DFT results

Experimentally, unstrained Cu2MnSnS4 (I-42m) has a saturation moment per atom of 0.5875 μB (in a saturating field, 1.4 K, vibrating-sample magnetometry). With PBE, we obtain for stannite Cu$_2$MnSnS$_4$ [I$\bar{4}$2m, No. 121] (+0.75% axial strain in the [100] direction) a net magnetization of 0.6 μB/atom.
Calculations on B4 MgO (sheared by +3.38% between the [1$\bar{1}$00] and [11$\bar{2}$0] axes) with rigid-ion Morse (force field) yield a strain energy of 1.184 meV atom⁻¹ and a τ of 0.932 GPa.
Calculations on ordered In$_{0.25}$Ga$_{0.25}$Al$_{0.5}$P [R3m, No. 160] (-1% (0001) biaxial strain) with PET-OMAD-S (machine-learned potential) yield a strain energy of 2.192 meV atom⁻¹ and a ⟨σ$_∥$⟩ (tension positive) of -1.653 GPa.
As measured, Ta2O5 (Pmmm) has a volume of 12.73 Å³/atom (diffraction). Calculations on Ta$_2$O$_5$ [Cmmm, No. 65] with PBE yield a cell volume per atom of 14 Å3/atom.
Calculations on delafossite CuRhO$_2$ (-1.5% (0001) biaxial strain) with PBEsol (remark: without LO-TO splitting) yield a highest Γ-point phonon frequency of 677 1/cm.
With MACE-MPA-0 (machine-learned potential), we obtain for NaNbO$_2$ [P3m1, No. 156] (remark: doubtful: it relaxed to a cell whose proportions differ from the given one's by over 8%) a frequency of the lowest Γ-point optical mode (negative values denote imaginary frequencies) of 53.59 1/cm.
In experiments on Cu (Fm-3m), the volume is 11.81 Å³/atom (diffraction). Calculations on Cu [Fm$\bar{3}$m, No. 225] with r2SCAN yield a cell volume per atom of 12 Å3/atom.
Calculations on KNa2CuO2 [I4mm] with r2SCAN yield a bulk elastic modulus of 44 GPa.